TaTiRu2 (P4/mmm), ε_biax = -3% in the (100) plane
functional: DFT (LDA)
density of states within about 0.2 eV of the Fermi level: 0.762 states/eV per atom
energy relative to the unstrained cell: 25.25 meV/atom
mean in-plane stress, positive in tension: -8.517 GPa

MoGeSi (I4mm), (110) biaxial strain, ε_∥ = +2.4%, ε_⊥ = 0
functional: r²SCAN+rVV10
density of states within about 0.2 eV of the Fermi level: 0.109 states/eV per atom

SnSiO4 (I41md)
functional: SevenNet-l3i5 (machine-learned potential)
remark: without LO-TO splitting
top optical phonon: 839 cm⁻¹

SrPbTi2O6 (Pmm2), strained +3% in shear between [001] and [100]
functional: DFT (r2SCAN)
computed band gap: 2.54 eV
experimental value: Pb0.5Sr0.5TiO3 (alloy): optical gap 3.55 eV (film)

Hf2Zr2CN3 (Imm2), ε_biax = +2% in the (010) plane
functional: DFT (PBEsol)
lattice constant a: 4.638 Å
lattice constant b: 4.519 Å
lattice constant c: 9.307 Å
density: 10.10 g/cm³
mean distance to the nearest neighbour: 2.257 Å
shortest distance from C to its first shell of neighbours: 2.250 Å

MnRuSn4 (I422)
functional: SevenNet-0 (machine-learned potential)
volume: 20.4 Å³ per atom

ordered MoS1.5Te0.5, 2D sheet, biaxial in-plane strain ε = +1.5%
functional: HSE06@PBE
computed smallest direct gap: 1.861 eV

ordered Hf0.5Ti0.5O2 (P-4m2)
functional: DFT (PBEsol)
energy of formation: -3.30 eV per atom
experimental value: HfTiO4 (orthorhombic alpha-PbO2 type, disordered, Pbcn): formation enthalpy -2034 kJ/mol, or -3.513 eV/atom (powder, 298 K, oxide-melt solution calorimetry with tabulated oxide enthalpies)

Hf3S4Se2 (Cm)
functional: PBE+D3(BJ)
remark: doubtful
mean electron mass: 0.51 electron masses

AlTaO4 (P-4m2)
functional: DFT (PBEsol)
remark: doubtful
mean electron mass: 0.79 electron masses

PdNiSi4 (R-3m)
functional: PET-OMat-S (machine-learned potential)
remark: doubtful: it relaxed to a cell whose proportions differ from the given one's by over 8%
elastic constant C44: 27.74 GPa
Poisson's ratio (Hill average): 0.388
longitudinal speed of sound in a polycrystal: 5.811 km/s
transverse speed of sound in a polycrystal: 2.485 km/s
elastic Debye temperature: 340.3 K

Ba3Al2Sn2 (Immm), +0.8% biaxial strain in the (001) plane
functional: PET-OMat-S (machine-learned potential)
energy relative to the unstrained cell: 0.762 meV/atom
mean in-plane stress, positive in tension: 0.435 GPa